DFT results

Au6GaAlH12 (R-3m) (at 3 GPa) was studied in rev-vdW-DF2, where its volume equals 12 Å^3/atom. Within DFT-LDA, NiSb (Fm-3m) is found to have a volume of 17 Å^3/atom. When NiSb (P63/mmc) is measured, the volume is 17.28 Å³/atom (diffraction). Within MACE-MPA-0 (machine-learned potential), PbTi2SnO6 (P4/mmm) is found to have a volume of 12 Å^3/atom. Within PET-OMat-S (machine-learned potential), layered lithium nickel dioxide (R-3m, No. 166) (-0.8% equibiaxial strain in (0001)) is found to have a volume of 9 Å^3/atom.